DFT results

GGA-PBE gives GeSi2O6 in C2 ((100) biaxial strain, ε∥ = +1.6%, ε⊥ = 0) a computed minimum direct energy gap of 4.908 eV.
GGA-PBE gives PbMg3S4 in R3m (at 1 GPa) a computed minimum direct energy gap of 1.750 eV.
GW (G₀W₀@PBE) gives Zr2HfO6 in P-3m1 a computed minimum direct energy gap of 5.055 eV.
HSE predicts that Hf4Se3S5 in Cm (Cm order with 50% unlike pairs) has a computed minimum direct energy gap of 1.458 eV.
GW (G₀W₀@PBE) gives rutile GeO2 in P42/mnm a computed minimum direct energy gap of 3.659 eV. Experimentally, it has a band gap of 4.68 eV (rutile, 10 K, optical absorption).
RPBE predicts that YGaAl2O6 in Pm has a computed minimum direct energy gap of 2.281 eV.
PBE0@PBE gives a sheet of BiSbSeTe2 a computed minimum direct energy gap of 1.969 eV.
HSE06@PBE gives In4P3As in Cm (+0.5% biaxial strain in the (001) plane) a computed minimum direct energy gap of 0.956 eV.
PBEsol0 predicts that tetragonal BaTiO3 in P4mm has a computed minimum direct energy gap of 4.329 eV. When it is measured, the smallest direct gap is 3.05 eV (tetragonal, single crystal, 298 K, from k^2 extrapolation, optical absorption edge).
HSE gives NaLaS2 (sodium lanthanum disulfide) in I4_1/amd (initial space group I41/amd) a computed minimum direct energy gap of 3.300 eV.
GLLB-SC predicts that YGaAl2N4 in P3m1 ([0001] axis strained by -3%, remaining dimensions unchanged) has a computed minimum direct energy gap of 4.143 eV.
PBE+SOC predicts that wurtzite BeTe in P63mc (-0.75% uniaxial strain along [11-20]) has a computed minimum direct energy gap of 3.028 eV. As measured, unstrained BeTe (F-43m) has a smallest direct gap of 4.1 eV (298 K).
GGA-PBE predicts that β-YPS ((100) biaxial strain, ε∥ = +1.6%, ε⊥ = 0) has a computed minimum direct energy gap of 4.751 eV.
GGA-PBEsol predicts that a two-dimensional crystal of ordered W0.5Mo0.5Se2 (+3% in-plane biaxial strain) has a computed minimum direct energy gap of 1.303 eV.
DFT-LDA predicts that MgGeO3 (magnesium metagermanate) in I4/mcm (under 10 GPa pressure) has a computed minimum direct energy gap of 2.571 eV. Experimentally, MgGeO3 (Pbca) at ambient pressure has an optical gap of 5.68 eV (polycrystal, 295 K, diffuse reflectance).
GGA-PBE predicts that AlSbO4 in P3121 (on the lattice of AlAsO4) has a computed minimum direct energy gap of 2.667 eV.